* Nb4Li3CsS12 in Im-3, cubic: HSE06 volume 20 Å³ per atom
* AlSc2LaO6 in R3, rhombohedral: vdW-DF-cx volume 11 Å³ per atom
* Pd2Bi in Cmc21: PBEsol volume 18 Å³ per atom
* KAuO2 in Cmcm: PET-OMat-S (machine-learned potential) volume 21 Å³ per atom [lab value: KAuO2 (Pmmm): volume 15.75 Å³/atom (diffraction)]